{"formula": "Mg2Y3Sn", "sg": "P-3m1", "xc": "WC", "average volume per atom [Å³/atom]": 25.7}
{"formula": "Zn3PbTe4", "sg": "P-43m", "case": "cell parameters taken from Cd3PbTe4", "xc": "PBEsol", "theoretical E_gap [eV]": 0.00}
{"formula": "Cu2CdHfSe4", "sg": "P1", "xc": "r2SCAN", "formation enthalpy [eV per atom]": -0.66}
{"formula": "ZrMo2SnSe8", "sg": "P2/m", "xc": "r²SCAN+rVV10", "average volume per atom [Å³/atom]": 23.2}
{"formula": "uranyl dichloride (UO2Cl2)", "sg": "R-3m", "xc": "TASK", "remark": "doubtful", "directionally averaged hole effective mass (harmonic mean) [m_0]": 1.993}
{"formula": "C4H6S2", "sg": "P21/c", "xc": "HSE06+D3", "calculated density [g cm⁻³]": 1.354, "average distance from each atom to its closest neighbor [Å]": 1.230, "unit-cell edge length a [Å]": 4.078, "lattice parameter b [Å]": 19.09, "length of lattice vector c [Å]": 7.806, "β (conventional cell) [°]": 107.4}
{"formula": "Cs4Li2PBi", "sg": "Amm2", "xc": "HSE06", "formation enthalpy [eV per atom]": -0.43}
{"formula": "Fe8S4TeSe3", "sg": "I4mm", "case": "under uniaxial strain of +3.6% in the [100] direction", "xc": "r²SCAN+D3(BJ)", "DOS within ~0.4 eV of EF [states/eV per atom]": 0.635, "strain energy per atom [meV per atom]": 6.445, "uniaxial stress σ (positive in tension) [GPa]": 3.493}
{"formula": "Sr2Sc2O5", "sg": "P4/mmm", "case": "-0.75% biaxial strain parallel to (100)", "xc": "MACE-MPA-0+D3(BJ) (machine-learned potential)", "average volume per atom [Å³/atom]": 14.5}
{"formula": "ZrCrPt6", "sg": "P4/mmm", "xc": "SevenNet-l3i5 (machine-learned potential)", "second-order elastic constant C44 [GPa]": 81.49, "Poisson's ratio (Voigt–Reuss–Hill average)": 0.356, "speed of sound (longitudinal, polycrystalline) [km s⁻¹]": 4.232, "S-wave velocity of the polycrystalline material [km s⁻¹]": 2.003, "Debye characteristic temperature from elastic data [K]": 266.6}
{"formula": "CaBi2HfO6", "sg": "R3", "case": "at 8 GPa", "xc": "r2SCAN", "average volume per atom [Å³/atom]": 13.8}
{"formula": "Nb3S", "sg": "Pm-3n", "xc": "HSE06", "average volume per atom [Å³/atom]": 15.9}
{"formula": "Na9PTe3", "sg": "Pm-3m", "xc": "r2SCAN", "theoretical minimum direct band gap [eV]": 1.269}
{"formula": "Bi4SeSTe4", "sg": "C2/m", "case": "C2/m order with 67% unlike pairs", "xc": "rev-vdW-DF2", "relative energy vs. Pm ordering [meV per atom]": 0.075}
{"formula": "K4AuCuAsP", "sg": "Cm", "xc": "PET-OMat-S (machine-learned potential)", "average volume per atom [Å³/atom]": 28.6}
{"formula": "BaSrRh2O6", "sg": "P3m1", "xc": "HSE06", "DOS within ~0.2 eV of EF [states/eV per atom]": 0.229}
{"formula": "YLuC3N6", "sg": "Cm", "xc": "PET-OMAD-S (machine-learned potential)", "average volume per atom [Å³/atom]": 12.1}
{"formula": "Cd6S2Se3Te", "sg": "Cm", "xc": "SCAN+rVV10", "remark": "doubtful: it includes the strain energy of another functional's geometry", "formation enthalpy [eV per atom]": -0.65}
{"formula": "AgBiTe2", "sg": "I-42d", "xc": "SCAN", "remark": "doubtful", "electron band mass [m_0]": 0.74}
{"formula": "AlBSb2", "sg": "R3m", "xc": "LDA", "formation enthalpy [eV per atom]": 0.29}
{"formula": "P", "sg": "P42/mnm", "xc": "sX-LDA", "theoretical E_gap [eV]": 0.00, "experiment": "P (orthorhombic layered black phosphorus, Cmce): band gap = 0.3 eV (electrical measurements)"}
{"formula": "GaSnO3", "sg": "P-31m", "xc": "PBEsol", "directionally averaged hole effective mass (harmonic mean) [m_0]": 0.765, "Hill-averaged shear modulus GH [GPa]": 37.32, "Young's modulus (Voigt–Reuss–Hill average) [GPa]": 99.66, "second-order elastic constant C11 [GPa]": 201.2, "second-order elastic constant C12 [GPa]": 80.29}
{"formula": "Cs2CeI6", "sg": "P-3m1", "xc": "PBEsol", "theoretical E_gap [eV]": 0.78}
{"formula": "Cd3Zn3S2Te4", "sg": "P3m1", "xc": "SCAN+rVV10", "directionally averaged hole effective mass (harmonic mean) [m_0]": 0.258}